DFT results

Formula	Space group	System	measured	Functional	Remark	Result
SnSeTe	-	freestanding sheet, 2L, θ = 180°, Te atop Te	-	PBE+D3(BJ)	-	density of states within about 0.2 eV of the Fermi energy 0.285 states/eV per atom; bilayer binding energy 0.432 J m⁻²
NbS2	-	sheet	-	LDA	-	density of states within about 0.2 eV of the Fermi energy 0.846 states/eV per atom
CoPdNi2Ge2Si2	Pm	1/1 superlattice	-	PET-OMat-S (machine-learned potential)	-	formation energy per atom -0.39 eV/atom
intermetallic TaW2	Fmmm	-	-	vdW-DF-C09	-	density of states within about 0.4 eV of the Fermi energy 0.477 states/eV per atom
SnSTe	-	freestanding sheet, 2L, parallel, top-layer Te over bottom-layer Sn	-	LDA	doubtful	vacuum work function 5.73 eV
Cu2NiSn	Cmcm	-	-	PBE	-	density of states within about 0.4 eV of the Fermi energy 0.455 states/eV per atom
SrBaHfSnO6	P4/mmm	2/2 superlattice	-	HSE06@PBE	-	theoretical band gap Eg 4.07 eV
scandium aluminum indium nitride ScAlIn2N4	P2/m	1/1 superlattice	-	PBE	-	mass per unit volume 6.434 g/cm^3; ⟨dNN⟩ 2.205 Å; a-axis lattice constant 5.525 Å; b lattice parameter 3.202 Å; c lattice constant 5.532 Å; cell angle beta (conventional cell) 109.4 °
manganese indium gallium carbide Mn6InGaC2	R-3m	2/2 superlattice	-	PET-OMat-S (machine-learned potential)	-	formation energy per atom -0.11 eV/atom
BiSbSe2Te	-	freestanding sheet, 2L, parallel, top-layer Se over bottom-layer Bi	-	LDA	-	VBM depth below vacuum 5.40 eV
intermetallic NbMoNi6	Pmm2	1/1 superlattice	-	PBEsol	-	theoretical band gap Eg 0.00 eV
intermetallic FeW	P4/mmm	3/3 superlattice	-	PBEsol	-	density of states within about 0.4 eV of the Fermi energy 0.790 states/eV per atom; spin polarisation in the vicinity of the Fermi level -14.51 %; maximum spin magnetic moment on a single atom 2.526 Bohr magnetons; direction-averaged ωp 4.475 eV; Drude plasma frequency for light polarized in the basal plane 4.550 eV; bare c-axis plasma frequency ωp,c 4.322 eV
intermetallic ThAg2	P6/mmm	-	-	r2SCAN	-	compression modulus 90 GPa
tungsten sulfide WS2	-	freestanding sheet	-	rev-vdW-DF2	-	theoretical min. direct gap 1.897 eV
Mn2Al2SiGe	P4/nmm	2/2 superlattice	-	PBEsol	-	formation energy per atom -0.30 eV/atom
In2GaAsPSb	Pm	1/1 superlattice	-	PBE	doubtful: it includes the strain energy of another functional's geometry	formation energy per atom -0.16 eV/atom
SnMgSi2N4	Cm	-	-	r2SCAN	-	cell volume per atom 12.0 Å³/atom
tin sulfide SnS2	-	freestanding sheet, 180°-twisted bilayer, S-on-Sn stacking	-	HSE06@PBE	-	theoretical band gap Eg 2.22 eV
MnBi2Te4	-	sheet, two layers, parallel, Te over Te	-	LDA	-	VBM depth below vacuum 4.78 eV
HfGeSi4C6	P3m1	1/1 superlattice	-	SCAN	-	formation energy per atom -0.12 eV/atom
KGeSb	P6_3mc	-	-	TPSS	-	directionally averaged hole effective mass (harmonic mean) 0.280 m0
Al4SbAsBi2	P-4m2	1/1 superlattice	-	PBEsol	-	formation energy per atom -0.04 eV/atom
ordered CdTe0.5Se0.5	P4/mmm	1/1 superlattice	-	WC	doubtful	density of states within about 0.4 eV of the Fermi energy 0.299 states/eV per atom
In2GaSb3	I-4m2	-	-	PW91	-	theoretical band gap Eg 0.00 eV
molybdenum telluride MoTe2	-	freestanding sheet, parallel bilayer, Te-on-Te stacking	-	r2SCAN+rVV10	-	theoretical min. direct gap 1.153 eV
tetragonal BaTiO3	-	-	volume 12.85 Å³/atom (diffraction)	PBE	-	cell volume per atom 13.3 Å³/atom
ordered Cd0.5Hg0.5O	P3m1	-	-	r2SCAN	-	formation energy per atom -0.70 eV/atom
titanium selenide TiSe2	-	freestanding sheet, 2L, parallel, top-layer Se over bottom-layer Ti	-	PBE+D3(BJ)	-	vacuum work function 5.33 eV
calcite-type CdCO3	-	-	formation enthalpy -750.6 kJ/mol (otavite, 298 K)	SevenNet-l3i5+D3(BJ) (machine-learned potential)	-	formation energy per atom -1.39 eV/atom
intermetallic FePdNi2	P4/mmm	-	-	WC	-	theoretical band gap Eg 0.00 eV
InGaAl2N4	Pm	2 + 2 superlattice	-	PBE	-	theoretical band gap Eg 2.03 eV
intermetallic MnCoNi	I4mm	-	-	PBE	doubtful	density of states within about 0.4 eV of the Fermi energy 1.449 states/eV per atom